Computed values

| Compound | Symmetry | System | Method | Remark | Result | experiment |
|---|---|---|---|---|---|---|
| Ag3PSe4 | Pmn2_1 | Sb_Ag defect (site 1 of 2), 1 in 12 | r2SCAN | - | ΔE_sub 0.72 eV | - |
| Ca3N | P6_3/mcm | C_N defect, 1 in 6 | PBEsol | - | DOS within ~0.4 eV of E_F 0.576 states/eV per atom | - |
| Ni2Co | I4_1/amd | - | PET-OMat-S (machine-learned potential) | - | K_0 188 GPa | - |
| zinc-blende GaN | F-43m | - | HSE06 | - | volume per atom 11.3 Å^3/atom | GaN (P63mc): volume 11.52 Å³/atom (diffraction) |
| Pb8S4Se3Te | P-1 | neutral V_S defect (site 2 of 2), 32-atom cell, from the pure elements | r²SCAN+rVV10+SOC | doubtful: it includes the strain energy of another functional's geometry | ΔE_f 2.34 eV | - |
| In2Ga5Sb7 | P1 | - | r2SCAN | - | theoretical energy separation between the highest filled and lowest empty states 0.179 eV | - |
| CoRuMoTi3 | P4mm | neutral V_Ru defect, 24-atom cell | PBEsol | - | DOS within ~0.4 eV of E_F 0.937 states/eV per atom; spin polarization around the Fermi energy -0.65 %; total spin magnetic moment of the cell 0.926 μ_B; maximum local spin moment 0.406 μ_B | - |
| Ga3InN2As2 | P3m1 | (11-20) slab, 9.1 Å film | TM | - | ionization potential (IP) 4.58 eV | - |
| β-Er2Si2O7 | - | - | r2SCAN | doubtful: the cell isn't fully relaxed | theoretical bandgap energy 1.97 eV | - |
| NiY2N2 | I4/mmm | (001) slab, 11.9 Å film | LDA | doubtful: it includes the strain energy of another functional's geometry | γ_surf 1.99 J m-2 | - |
| Ni3NbCa2As4 | C222 | Sc_Ca defect, 1 in 6 | r²SCAN+SOC | - | DOS within ~0.4 eV of E_F 0.474 states/eV per atom | - |
| IrMn3 | Pm-3m | neutral V_Mn defect, 32-atom cell | PBEsol | doubtful | DOS within ~0.4 eV of E_F 1.038 states/eV per atom; spin polarization around the Fermi energy 3.49 %; total spin magnetic moment of the cell 11.5 μ_B; maximum local spin moment 2.134 μ_B | - |